Simulation summary

When CuGaCd (Pmmm) (-2.25% biaxial strain in the (001) plane) is calculated with DFT (LDA), the volume is 16.6 Å3/atom.

We ran DFT-PBEsol on GaPb (P6₃/mmc) (remark: doubtful) and found that its average nearest-neighbor distance is 2.837 Å, its unit-cell edge length a is 4.784 Å and its c is 5.236 Å.

As measured, ZrRuSi (P-62m) at ambient pressure has a volume of 15.78 Å³/atom (diffraction). When ZrRuSi (P6̄2m) (at 3 GPa) is calculated with DFT-PBEsol, the volume is 15.3 Å3/atom.

We ran PBE+D3(BJ) on W₃MoSSe₇ (P3m1) and found that its volume is 19.5 Å3/atom.

In the lab, unstrained AgInTe2 (chalcopyrite, I-42d) shows a density of 6.12 g/cm³ (X-ray). When AgInTe2 (R3m) (-2.4% biaxial strain in the (11-20) plane) is calculated with DFT-PBEsol, the c is 18.88 Å, the density ρ is 7.592 g cm⁻³, the average nearest-neighbor distance is 2.825 Å, the shortest Te nearest-neighbour distance is 2.759 Å, the distance from Te to its farthest first-shell neighbor is 2.981 Å and the strain perpendicular to the (112̄0) plane is 3.180 %.

We ran DFT (r2SCAN) on Hf₃TiAl₂C₂ (P3m1) and found that its unit-cell edge length a is 3.215 Å, its c is 14.18 Å, its density ρ is 8.650 g cm⁻³ and its average nearest-neighbor distance is 2.398 Å.

When zinc-blende TiC is calculated with SCAN, the calculated lowest direct bandgap is 0.671 eV.

We ran DFT-PBE on Pd₃HgCd₃Sn (Pm) (-1% biaxial strain in the (100) plane) and found that its distance from Pd to its farthest first-shell neighbor is 3.484 Å and its strain perpendicular to the (100) plane is 1.027 %.

We ran GFN1-xTB (tight binding) on GeSiC₂ (P3m1) (P3m1 order with 12% unlike pairs) and found that its energy difference ΔE with respect to the P3m1 arrangement having 25% dissimilar-atom pairs is -17.99 meV atom⁻¹.

We ran DFT-PBEsol on Cs2LiInCl6 (R-3m) (+1.6% biaxial strain in the (0001) plane, other dimensions held) and found that its CBM effective mass is 0.71 m₀.

When Sn₂BrI₃ (P3m1) is calculated with BLYP+D3, the lowest Γ-point phonon frequency excluding acoustic modes (imaginary reported as negative) is 22.01 cm⁻¹.

Measurements on SiO2 (amorphous) find an electron mass of 0.5 m_e (film, tunnelling effective mass, thermally grown thin oxide, Fowler-Nordheim tunnelling). When SiO₂ (I4/mmm) (at 3 GPa) is calculated with DFT (r2SCAN), the CBM effective mass is 0.62 m₀.

We ran DFT-PBEsol on InGa₄AlP₆ (Cm) (+0.5% biaxial strain in the (100) plane) and found that its directionally averaged hole effective mass (harmonic mean) is 0.272 m₀, its strain energy is 0.483 meV atom⁻¹ and its mean biaxial stress (tension positive) is 0.836 GPa.

Experiment gives PtSe2 (P-3m1) at ambient pressure a volume of 20.18 Å³/atom (diffraction). When CdI2-type PtSe₂ (at 3 GPa) is calculated with PBE+D3(BJ), the volume is 19.0 Å3/atom.

We ran DFT (r2SCAN) on FePdNi₂ (R3m) (-3% uniaxial strain along [0001]) and found that its mean strain normal to the load axis is 0.927 %.

When SnSi₃Ge₄ (Pmm2) is calculated with DFT (LDA) (remark: without LO-TO splitting), the maximum zone-center phonon frequency (no LO-TO splitting) is 404 cm⁻¹.

We ran DFT-PBEsol on GaAl3O6 (R3) (+3.6% shear strain between [11-20] and [0001]) and found that its average nearest-neighbor distance is 1.866 Å, its shortest Ga nearest-neighbour distance is 1.894 Å and its distance from Ga to its farthest first-shell neighbor is 2.127 Å.

When CaCu5-type NdPt₅ (-1% uniaxial strain along [0001]) is calculated with DFT-PBE, the mean strain normal to the load axis is 0.320 %.

When CaSrRu₂O₆ (Fm3̄m) is calculated with MACE-MPA-0 (machine-learned potential), the volume is 12.4 Å3/atom.

Experiment gives unstrained AlSb (F-43m) a volume of 28.86 Å³/atom (diffraction). When wurtzite AlSb (-1.5% biaxial strain in the (10-10) plane) is calculated with DFT (LDA), the volume is 27.8 Å3/atom.

When InBN2 (P-6m2) is calculated with rev-vdW-DF2 (remark: doubtful: the cell is unstable against strain in DFT), the elastic tensor component C11 is -228600 GPa, the elastic tensor component C12 is 229200 GPa, the elastic tensor component C13 is 62.04 GPa, the elastic tensor component C33 is 32.20 GPa and the elastic tensor component C44 is 35.52 GPa.

We ran PBE+D3(BJ) on SnGeSe₄ (P2/m) (-3% biaxial strain in the (100) plane) and found that its mean biaxial stress (tension positive) is -4.075 GPa.

When a 2D slab of TiSeTe is calculated with SevenNet-l3i5 (machine-learned potential), the in-plane ⟨Y2D⟩ is 34.29 N/m.

When a sheet of TiSTe (+1% biaxial strain in its plane) is calculated with DFT-PBE, the average nearest-neighbor distance is 2.547 Å, the vertical distance between the top and bottom atoms is 3.076 Å, the shortest Ti nearest-neighbour distance is 2.410 Å and the distance from Ti to its farthest first-shell neighbor is 2.410 Å.

We ran rigid-ion Morse (force field) on Ba₃ZrTi₂O₉ (Pmm2) (-1.6% uniaxial strain along [010]) (remark: doubtful) and found that its volume is 13.4 Å3/atom.

We ran PET-MAD-S 1.6 (machine-learned potential) on InGa₃N₂As₂ (Pm) (+2.25% biaxial strain in the (001) plane) and found that its strain energy is 10.34 meV atom⁻¹ and its mean biaxial stress (tension positive) is 4.070 GPa.

When Sn₂Si₄CGe₅ (P1) is calculated with PET-OMAD-S (machine-learned potential), the Voigt–Reuss–Hill shear modulus is 41.00 GPa, the Young's modulus (Voigt–Reuss–Hill average) is 103.7 GPa, the ν (Hill average) is 0.264, the Vickers hardness predicted by an empirical model is 6.192 GPa, the aggregate compressional wave velocity VP is 5.191 km s⁻¹ and the polycrystalline shear wave velocity is 2.938 km s⁻¹.

When In₄PAs₂Sb (Pm) is calculated with DFT-PBEsol, the E_f is -0.14 eV atom⁻¹.

When ScY (R3̄m) (on the lattice of CeY) is calculated with DFT-PBEsol, the DOS near EF (about ±0.2 eV) is 2.007 states/eV per atom and the average Fermi velocity is 2.360 10⁵ m/s.

We ran LDA (VWN) on cotunnite-type CaH₂ (+6.75% shear strain between [001] and [100]) and found that its calculated energy gap is 2.62 eV.

We ran HSEsol on La₄MnOS₆ (P6₃mc) (remark: not the ground state) and found that its largest atomic spin magnetic moment is 4.295 μB.

Experimentally, Li3VO4 (Pmn21) has a = 6.336, b = 5.456, c = 4.96 Å (powder X-ray diffraction, on the paper's own axes). We ran DFT-PBE on βII-Li₃VO₄ and found that its unit-cell edge length a is 6.349 Å, its unit-cell parameter b is 5.473 Å, its c is 5.003 Å, its density ρ is 2.594 g cm⁻³, its average nearest-neighbor distance is 1.821 Å and its shortest V nearest-neighbour distance is 1.726 Å.